Calculated properties

When Sn4SSe2Te in Cmmm, no. 65 (on the lattice of Pb4SSe2Te) is calculated with HISS, the calculated band gap is 0.0 eV.

We ran HSE on Sc3Co6AlIn2 in C2/m and found that its calculated band gap is 0.0 eV.

When Nb2IrCo5 in Amm2 is calculated with HSE, the calculated band gap is 0.0 eV.

When Sn2Cs2Cl5I in Amm2, no. 38 is calculated with DD-r²SCANH, the calculated band gap is 2.6 eV.

When intermetallic W5Au in Cmmm, no. 65 is calculated with GGA-PBEsol, the calculated band gap is 0.0 eV.

We ran PBE0 on Sr4GeSI2 in P2/m, no. 10 and found that its calculated band gap is 1.3 eV.

When intermetallic Ta3Pd2Zn in P4mm, no. 99 (on the lattice of Zr3Pd2Zn) is calculated with GGA-PBEsol, the calculated band gap is 0.0 eV.

We ran HSE on Ag2GeTe3 in Cmc21 (on the lattice of Ag2SiTe3) and found that its calculated band gap is 0.8 eV. As measured, unstrained Ag2GeTe3 (phase not stated) has a band gap of 0.25 eV (thermal gap, transport).

We ran HISS+SOC on Ti3GeO8 in P-4m2 and found that its calculated band gap is 4.4 eV.

When NaRhS2 (sodium rhodium sulfide) in P-3m1, no. 164 is calculated with WC, the calculated band gap is 0.8 eV.

When FeMn3B2 (iron manganese boride) in Fmm2, no. 42 (+1% biaxial strain in the (001) plane) is calculated with LDA, the calculated band gap is 0.0 eV.

When SrBaRbO6I in R3, no. 146 is calculated with r²SCAN+D3(BJ) (remark: doubtful), the calculated band gap is 3.0 eV.

We ran HSE on intermetallic MgSc2Ti in P4/mmm, no. 123 and found that its calculated band gap is 0.0 eV.

When As2O2Se in I4/mmm, no. 139 is calculated with optB88-vdW, the calculated band gap is 0.0 eV.

We ran HSE on ZnCd4STe4 in R3m, no. 160 (-1% biaxial strain in the (11-20) plane) and found that its calculated band gap is 1.2 eV.

When V4ZnAlN2 (vanadium zinc aluminum nitride) in P-6m2, no. 187 is calculated with HSEsol, the calculated band gap is 0.0 eV.

When ordered Si1.5Ge0.5C in I-4m2, no. 119 (+1.5% biaxial strain in the (100) plane) is calculated with r²SCAN, the calculated band gap is 0.0 eV.

When intermetallic Co7Al in Fm-3m, no. 225 (+0.75% uniaxial strain along [001]) is calculated with r²SCAN, the calculated band gap is 0.0 eV.

We ran B3PW91 on Al2Au2S2TeSe in P1, no. 1 and found that its calculated band gap is 2.9 eV.

We ran HSE on SrMgPtSi2 (strontium magnesium platinum silicide) in F222, no. 22 and found that its calculated band gap is 0.0 eV.

We ran HSE on YGa4AlN6 (yttrium gallium aluminum nitride) in P3m1, no. 156 and found that its calculated band gap is 3.1 eV.

We ran GLLB-SC on Ge3O4 in P21/c (+0.75% uniaxial strain along [001]) and found that its calculated band gap is 3.9 eV.

When ZnAg2SiS2Se2 in C2, no. 5 is calculated with GW (G0W0@PBEsol), the calculated band gap is 1.6 eV.

We ran CAM-B3LYP on alpha-PbO in P4/nmm (+1.6% uniaxial strain along [100], other dimensions held) and found that its calculated band gap is 4.6 eV. When unstrained PbO (tetragonal alpha-PbO, P4/nmm) is measured, the band gap is 1.9 eV (optical measurement).